Computed values

HSE06 run on SrS2 (space group I4/mcm) finished: calculated band-gap energy = 2.4 eV; vs expt.: SrS2 (C2/c): band gap 2.47 eV (nanostructure, diffuse reflectance)
PET-OMAD-S (machine-learned potential) run on LaPt2As2 (space group I4/mmm) finished: E_form = -0.8 eV atom⁻¹